- Al2InP3 [#156]: PBE+D3(BJ) computed band gap 1.30 eV
- Mo2Pt4NiSi5 [Pm], +2% uniaxial strain along [001]: PBEsol computed band gap 0.00 eV
- Pt2SnSe6 [#164]: LDA (VWN) computed band gap 0.00 eV
- MoHfO5 [#12], -1.6% axial strain in the [100] direction: HSE06@PBE computed band gap 3.74 eV
- SiGeN2O [#9]: r2SCAN computed band gap 4.24 eV
- Y3LaN4 [#65], biaxially strained by -1% in the (001) plane: PBEsol computed band gap 0.00 eV
- rock-salt CdTe [Fm-3m], on the lattice of HgTe: r2SCAN computed band gap 0.00 eV; vs experiment: unstrained CdTe (phase not stated): band gap = 1.44 eV (298 K, one of two phases listed, phase not identified)
- selenium (Se) [#152]: PBEsol computed band gap 0.37 eV; vs experiment: band gap = 1.86 eV
- CuPt-ordered GaP0.5As0.5 [#160]: GW (G₀W₀@PBE) computed band gap 1.84 eV; vs experiment: GaP0.5As0.5 (alloy, F-43m): band gap = 2.0 eV (300 K)
- hafnium nitride bromide (HfNBr), isolated sheet: HSE06@PBE computed band gap 3.32 eV
- SnZrS3Se [#156], biaxially strained by -2.4% in the (0001) plane: HSE06 computed band gap 0.81 eV
- PtNbSSe3 [#156], lattice fixed to that of VPtSSe3: PBE computed band gap 0.00 eV